{"compound": "gas-phase reaction PH2(OtBu) → PH2(OH) + Me2C=CH2", "method": "ωB97M-V//PBE0-D3(BJ)", "remark": "not checked against measurements", "reaction enthalpy at 298 K [kJ/mol]": 67.8, "Gibbs energy of reaction at 298 K and 1 bar [kJ/mol]": 15, "Gibbs energy of reaction at 500 K and 1 bar [kJ/mol]": -21, "Gibbs energy of reaction at 700 K and 1 bar [kJ/mol]": -57}
{"compound": "single gas-phase pair of neutral Sr and Bi atoms", "system": "lowest state found, classical two-body scattering using the repulsive portion of V(R), COM collision energy", "method": "scalar-relativistic MP2", "remark": "not checked against measurements; less sure, as one determinant describes the pair poorly", "momentum-transfer cross section (at 100 eV) [Å²]": 5.98, "momentum-transfer cross section (at 300 eV) [Å²]": 3.71, "momentum-transfer cross section (at 1000 eV) [Å²]": 2.08, "momentum-transfer cross section (at 3000 eV) [Å²]": 1.13}
{"compound": "monoclinic HfO2", "space_group": "P2_1/c", "system": "Ni on the Hf site (Ni_{Hf}), total magnetic moment 1 μB for q = -1 and 2 μB for q = -2", "method": "DD-r2SCAN", "remark": "the spin is unsure; such values missed their lab check", "relaxation energy (charge -1, from the geometry of charge -2) [eV]": 0.99, "Huang Rhys factor (charge -1, from the geometry of charge -2)": 22, "effective phonon energy (charge -1, along the -1/-2 configuration coordinate) [meV]": 39, "relaxation energy (charge -2, from the geometry of charge -1) [eV]": 1.25, "Huang Rhys factor (charge -2, from the geometry of charge -1)": 29, "effective phonon energy (charge -2, along the -1/-2 configuration coordinate) [meV]": 38}
{"compound": "the reaction Mo3Si(s) + MoO2Br2(g) → MoBr2(s) + SiO2(s) + 3 Mo(s)", "method": "rev-vdW-DF2", "remark": "this method missed its lab check, putting depositions too far uphill", "electronic reaction energy [eV]": -3.70, "reaction free energy with each gas at 1 bar (200 °C) [eV]": -2.48, "reaction free energy with each gas at 1 bar (300 °C) [eV]": -2.25, "reaction free energy with each gas at 1 bar (400 °C) [eV]": -2.02}
{"compound": "dissociative electron attachment to gas-phase CHF2CN yielding F⁻ and CHFCN", "system": "parent molecule: difluoroacetonitrile", "method": "PBE0-D3(BJ)//ωB97X-D3(BJ)", "remark": "not checked against measurements", "thermochemical threshold energy at 0 K [eV]": 1.13}
{"compound": "H3O⁺-mediated Y–O bond hydrolysis in YCl2(H2O)–OY(OH)2(H2O) (Y2O3 cluster model) in aqueous solution", "system": "hydrolysis reaction, 3 additional explicit waters, etchant concentration 1 mol/L", "method": "LC-ωPBE-D3(BJ)/SMD//B3LYP-D4", "remark": "this method missed its lab check; the metal has fewer neighbors than in many solids, so may react far more easily than its film; the metal may hold too few waters; ωB97M-V's barriers on metals are below measured ones; forms with a further bridge, which can be much lower, were left out", "Gibbs energy barrier at 25 °C (largest rise from the reactants or any minimum reached first) [kJ/mol]": 55.5, "log10 of the Eyring rate per bond in s⁻¹ (25 °C, 1 mol/L of etchant)": 3.1}
{"compound": "P-doped SiGe (F-43m, 7.3×10²⁰ cm⁻³, 3.12% of Si sites substituted)", "system": "ordered-alloy model without spin-orbit coupling, periodic arrangement of neutral dopant atoms, undoped bulk r2SCAN cell dimensions", "method": "r²SCAN", "remark": "the same calculation in HSE06 missed its lab check", "theoretical change in the band gap (undoped host with as many electrons in jellium) [eV]": -0.008, "optical effective mass (undoped host with as many electrons in jellium) [m_e]": 0.369, "unscreened plasma energy (undoped host with as many electrons in jellium) [eV]": 1.65}
{"compound": "Mo(C6H6)2 adsorbed on the Si-terminated (10-11) surface of hexagonal MoSi2", "method": "r2SCAN+rVV10//rev-vdW-DF2", "remark": "the same calculation in rev-vdW-DF2 missed its lab check", "adsorption energy (negative if bound) [eV]": -1.40, "formation energy (against Mo(s), CH4(g) and H2(g)) [eV]": 14.62}
{"compound": "CO2(ads) on clean Rh(111)", "system": "molecularly adsorbed at 1.01 per nm²", "method": "r2SCAN+rVV10", "deformation energy of the surface [eV]": 0.11, "deformation energy of the adsorbate [eV]": 1.90, "interaction energy of the deformed adsorbate and surface [eV]": -2.34, "nonlocal dispersion term of the adsorption energy [eV]": -0.24, "zero-point energy change on adsorption [eV]": -0.01, "highest harmonic wavenumber of the adsorbate [cm-1]": 1746}
{"compound": "Hf3AlN", "space_group": "Cmcm", "system": "axes a < c < b", "method": "r²SCAN", "lattice constant a [Å]": 3.307, "lattice constant b [Å]": 11.351, "lattice constant c [Å]": 8.853}
{"compound": "c-[C(CHCH)CHCHCHCHCH]* + O* → c-[C(CHCH)CCHCHCHCH]* + OH* on Ru(10-15)", "method": "harmonic transition-state theory on r2SCAN+rVV10//rev-vdW-DF2", "remark": "the same calculation in rev-vdW-DF2 missed its lab check on barriers", "log10 of the forward rate constant in s⁻¹ (200 °C, per site at unit coverages)": -3.0, "log10 of the forward rate constant in s⁻¹ (300 °C, per site at unit coverages)": -0.1, "log10 of the forward rate constant in s⁻¹ (400 °C, per site at unit coverages)": 1.9, "log10 of the backward rate constant in s⁻¹ (300 °C, per site at unit coverages)": 0.8}
{"compound": "amorphous In-Ga-Zn-O (In:Ga:Zn = 1:3:6)", "system": "Zn atom (neighbours O at 1.89, 1.90 and 1.98 Å; nearest metal Ga at 2.71 Å; 2.4 Å from the defect) at an O vacancy (charge +2; the missing O was bonded to 1 Ga and 3 Zn; nearest metals Zn at 1.9 Å, Zn at 2.4 Å, Ga at 2.8 Å, Zn at 3.0 Å and Zn at 3.1 Å)", "method": "r²SCAN", "remark": "such values missed their lab check; a learned potential made the glass", "quadrupole coupling C_Q of ⁶⁷Zn [MHz]": 47.4, "field-gradient asymmetry η": 0.44}
{"compound": "amorphous-like RuO2 layer on Ru(0001) with 3.8 surface OH per nm² (modelling Ru's native oxide)", "system": "reaction O-H* + Hf(NMe2)4 → O-Hf(NMe2)3* + HNMe2 (Hf(NMe2)4 = tetrakis(dimethylamido)hafnium) at a full inhibitor layer of acetic acid (bound by AcOH + OH* → C2H3O2* + H2O; 3.8 per nm²), less one molecule per cell,, 1.57 nm² slab cell, gas phase at 10 Pa", "method": "transition-state theory on rev-vdW-DF2//r2SCAN+rVV10", "remark": "not checked against measurements; from a constrained structure, not a true saddle; its electronic state is in doubt; one patch of a glass that a learned potential made; other bonds change too; the reference layer relaxed to a lower form; with estimated vibrations", "log10 of the net rate per site in s⁻¹, ignoring competing reactions (150 °C)": 4.1, "log10 of the net rate per site in s⁻¹, ignoring competing reactions (250 °C)": 4.1, "log10 of the net rate per site in s⁻¹, ignoring competing reactions (350 °C)": 4.0}
{"compound": "amorphous In-Ga-Zn-O (In:Ga:Zn = 5:1:6)", "system": "O atom (bonded to 4 In; 3.07 Å from the defect) at interstitial H (charge -1; as a hydroxyl; nearest metals In at 2.2 Å, Zn at 2.4 Å, Zn at 2.5 Å, In at 2.5 Å and In at 2.9 Å)", "method": "r²SCAN", "remark": "not checked against measurements; a learned potential made the glass; metals trap two of the electrons, and in HSE06 such forms are almost never as stable as charge +1; includes a lasting rearrangement of the glass; without the cell's charged background, about 0.2 eV higher per unit of positive charge; with the core hole its sign may differ", "initial-state O 1s binding-energy shift (relative to its element's mean in the defect-free film) [eV]": 0.07, "initial-state O 1s binding-energy shift (relative to the same atom without the defect) [eV]": -0.05}
{"compound": "single gas-phase pair of neutral Li and Cl atoms", "system": "lowest state found, impact parameter b = 0, vs. E_cm", "method": "scalar-relativistic CCSD(T)", "remark": "not checked against measurements", "distance of closest approach (at 1000 eV) [Å]": 0.2299}
{"compound": "Ni2Zn3Ge", "space_group": "Fd-3m", "system": "relaxed using the r2SCAN functional", "method": "HSE06 + Boltzmann transport with a constant mean free path", "remark": "the same calculation in r2SCAN missed its lab check", "ordinary weak-field Hall coefficient at 295 K (negative if electron-like) [×10⁻¹⁰ m³/C]": 2.15}
{"compound": "gas-phase DEA channel GeCl2(py) + e⁻ → GeCl2⁻ + py", "system": "py: pyridine", "method": "B2GP-PLYP-D3(BJ)//ωB97X-D3(BJ)", "remark": "not checked against measurements", "thermochemical threshold energy at 0 K [eV]": -0.36}
{"compound": "wurtzite ZnO", "system": "vacancy-Si pair (V_{Zn}–Si_{Zn}), charge +2, spin 1, about Cs symmetry, nucleus: O with 4 Zn at 1.95 to 1.98 Å, 3.03 Å from the atom with the most spin, mean of 2 alike", "method": "HSE", "principal ¹⁷O hyperfine value (smallest in size) [MHz]": 0.89, "principal ¹⁷O hyperfine value (middle in size) [MHz]": 0.93, "principal ¹⁷O hyperfine value (largest in size) [MHz]": -7.47, "core-polarization part of the isotropic ¹⁷O hyperfine coupling [MHz]": 2.31}
{"compound": "a-Al2O3 with an OH site density of 7.2 sites/nm²", "system": "reaction O-[C4H12NSi]* + HfCl4 → O-HfCl3* + [C4H12NSi]Cl at a full inhibitor layer of bis(dimethylamino)dimethylsilane (bound by SiMe2(NMe2)2 + H* → SiC4H12N* + C2H7N; 1.8 per nm²), supercell area of 1.11 nm²", "method": "rev-vdW-DF2//r2SCAN+rVV10", "remark": "not checked against measurements; an unconfirmed saddle; one patch of a glass that a learned potential made; the slab has a lower form", "transition-state energy (relative to the separated reactants) [eV]": 0.88, "activation barrier (from the adsorbed state) [eV]": 1.88}
{"compound": "an O vacancy in a stack of amorphous ZrO2 between TiN(001) electrodes", "system": "7.9 Å from the electrode's outer plane at interface 1, in the amorphous ZrO2, at a site bonded to 4 Zr, 8.6×10¹³ per cm²", "method": "HSE", "remark": "one site in one model; only metastable here", "charge state at the electrode's Fermi level [e]": 2, "number of Bader electrons that the electrode gains from the defect": 0.80, "shortest distance across the vacancy, Zr-Zr [Å]": 3.44}
{"compound": "hydroxylated α-cristobalite SiO2(101) (single silanols, 4.9 OH/nm²)", "system": "reaction O-AlMe2* + OH → O-AlMe(OH)* + Me (ligand's substitution by a radical; following O-H* + AlMe3 → O-AlMe2* + CH4; the grafted Al is bonded to one O and one OH of the surface), simulation cell of area 1.63 nm²", "method": "rev-vdW-DF2//r2SCAN+rVV10", "remark": "not checked against measurements", "reaction energy (from the separated reactants to the separated products) [eV]": -2.32, "reaction energy (from the separated reactants to the separated products, at the best site found) [eV]": -2.47, "reaction energy (from the separated reactants to the adsorbed products, before desorption) [eV]": -2.51, "desorption energy of the gaseous product [eV]": 0.19}
{"compound": "monoclinic P21/c ZrO2 with 3.12% cation-site Sr doping and 1.56% of O sites vacant for charge compensation", "system": "polar-phase (001) in-plane lattice, ε_∥ = +2%, this phase in its lowest-energy epitaxial orientation, single quasirandom Zr31SrO63 supercell", "method": "HSE06 on r2SCAN+rVV10 geometries", "remark": "not checked against measurements", "energy relative to the polar Pca21 film [meV per formula unit]": -84.8}
{"compound": "a-Si3N4 with 4.3 NH2/nm² and 4.3 NH/nm²", "system": "reaction N-H* + MoCl5 → N-MoCl4* + HCl at a full inhibitor layer of acetic acid (bound by AcOH + NH2* → C2H3O2* + NH3; 4.3 per nm²), less one molecule per cell,, 1.16 nm² slab cell, gas phase at 10 Pa", "method": "transition-state theory on HSE06-D3(BJ)//r2SCAN+rVV10", "remark": "not checked against measurements; its edge-sharing tetrahedra may be unusually reactive; one patch of a glass that a learned potential made; the by-product is still bonded; the slab has a lower form; with estimated vibrations", "Arrhenius activation energy of desorption of the gaseous product (400 °C) [eV]": 0.55, "log10 of the rate constant of desorption of the gaseous product in s⁻¹ (400 °C)": 11.9}
{"compound": "interstitial H in amorphous In-Ga-Zn oxide (In:Ga:Zn = 3:1:2)", "system": "168-atom sample no. 5", "method": "HSE06 (relaxed in HSE06)", "remark": "a learned potential made the glass; not checked against measurements; the RPA puts such levels lower in energy", "transition level below conduction band (+1/-1, between each charge's most stable site, counting only the hydride at -1) [eV]": -1.02, "transition level below conduction band (+1/-1, between each charge's most stable site) [eV]": -0.78}
{"compound": "reduced-density amorphous InGaZnO4 (ρ = 5.24 g cm⁻³)", "system": "O atom (bonded to 1 In, 1 Ga and 1 Zn; to 1 In, 1 Ga and 2 Zn without the defect; 2.80 Å from the defect) at an O vacancy holding two H (charge 0; as two H on metals; the missing O was bonded to 2 Ga and 2 Zn; nearest metals Ga at 1.8 Å, Zn at 2.1 Å, Ga at 2.7 Å, Zn at 2.7 Å and Zn at 3.6 Å)", "method": "HSE06 on r2SCAN geometries", "remark": "such values missed their lab check; a learned potential made the glass; includes a lasting rearrangement of the glass", "quadrupole coupling C_Q of ¹⁷O [MHz]": 5.11}
{"compound": "Cl-covered Cu(111) at a coverage of 9.1 Cl atoms/nm², starting from the clean surface", "system": "removal of one surface atom as CuCl(g), cell area 0.66 nm²", "method": "r2SCAN+rVV10", "remark": "not checked against measurements; an upper bound", "removal energy (at the easiest site found, with any ligands taken from the surface) [eV]": 2.58}
{"compound": "AlN", "system": "Bi-on-Al substitution, +2 charge state, 1 × 10²⁰ defects per cm³, excluding phonon scattering by free carriers", "method": "HSE06 (partly with r2SCAN force constants) + T-matrix and Boltzmann transport", "remark": "the same calculation in r2SCAN missed its lab check on dopants that give free carriers; the defect's scattering is probably a little low; from a small supercell, whose images affect the defect strongly", "mean phonon-defect scattering rate (2 THz) [ns⁻¹]": 16, "mean phonon-defect scattering rate (3 THz) [ns⁻¹]": 650, "mean phonon-defect scattering rate (4 THz) [ns⁻¹]": 230, "mean phonon-defect scattering rate (6 THz) [ns⁻¹]": 72, "mean phonon-defect scattering rate (8 THz) [ns⁻¹]": 110, "mean phonon-defect scattering rate (12 THz) [ns⁻¹]": 110}
{"compound": "Al2O3/GaN(0001) interface with a nearby oxygen vacancy", "system": "Al2O3/GaN interface #1 (Ga-polar, (0001)), 3.6 Å on the amorphous Al2O3 side, bonded to 3 Al, E_F at the valence-band top of GaN, O2 molecules as reference", "method": "HISS", "remark": "one site in one model; a lower structure may be missing; not checked against measurements", "formation energy (charge +2) [eV]": 0.25}
{"compound": "amorphous In-Ga oxide (In:Ga = 2:1)", "system": "O atom (bonded to 3 In at 2.07 to 2.10 Å), defect-free, quenched sample 2", "method": "r2SCAN with semicore states", "remark": "such values missed their lab check; a learned potential made the glass", "quadrupole coupling C_Q of ¹⁷O [MHz]": 3.18}
{"compound": "single gas-phase pair of neutral Ne and Kr atoms", "system": "lowest-lying state found, rV(r)/(Z_1Z_2) in atomic units", "method": "scalar-relativistic r2SCAN", "remark": "this method missed its lab check on noble gases' repulsion below 80 eV", "screening function (2.8 Å apart)": 4.05e-05, "screening function (3 Å apart)": 1.32e-05}
{"compound": "gas-phase dissociative electron attachment e⁻ + Zr(NHMe)(OMe)3 → Zr(OMe)3 + NHMe⁻", "method": "r2SCAN-D4//ωB97X-D3(BJ)", "remark": "not checked against measurements", "thermochemical threshold energy at 0 K [eV]": 3.38}
{"compound": "Pt7Zn12", "space_group": "Pbam", "lab value": "volume = 14.51 Å³/atom (diffraction)", "method": "rev-vdW-DF2", "volume [Å³/atom]": 15}